First-principles data

crystal & symmetry & system & theory & volume [Å³/atom] & expt. \\
\hline
trigonal PbHgSTe & No. 156 & - & PET-OMat-S (machine-learned potential) & 35.9 & - \\
cubic MnRh & No. 221 & +2% isotropic strain within the (001) plane & revPBE & 14.6 & unstrained MnRh (Pm-3m): volume = 14.20 Å³/atom (diffraction) \\
tetragonal ordered Cd0.2Zn0.8O & No. 119 & - & PBEsol & 12.6 & - \\
orthorhombic ordered Sn0.3Ge0.3Si0.4 & No. 44 & +3.6% isotropic strain within the (100) plane & GFN1-xTB (tight binding) & 26.4 & - \\
B2 TiPd & Pm-3m & - & PBE & 16.0 & volume = 16.08 Å³/atom (diffraction) \\
Sr2BiTaO6 & Amm2 & -1% biaxial strain in the (010) plane & WC & 16.6 & - \\
orthorhombic ZnSnO3 & No. 62 & - & PBE & 11.5 & - \\
rhombohedral WSTe & No. 160 & - & LDA & 20.1 & - \\
orthorhombic CdZn2Te3 & No. 20 & - & PBE & 31.6 & - \\
Ga3AlAs4 & Pm & - & GFN1-xTB (tight binding) & 23.4 & - \\
rhombohedral Na2Br3 & No. 167 & - & PBE & 31.2 & - \\
SrCa3Hg2Sn2 & P-4m2 & +1.5% uniaxial strain along [001] & PBE & 29.9 & - \\
tetragonal ordered Pd3Ga0.5Al0.5 & No. 123 & at 1.5 gigapascals & MACE-MPA-0 (machine-learned potential) & 15.0 & - \\
HfTiW2O10 & Pmm2 & - & PET-OMat-S (machine-learned potential) & 12.9 & - \\
orthorhombic PdNiSi2 & No. 26 & - & r²SCAN & 13.3 & - \\
cubic SrSnO3 & Pm-3m & at 7.5 GPa & PBEsol & 13.1 & SrSnO3 (Pnma) at ambient pressure: volume = 13.07 Å³/atom (diffraction) \\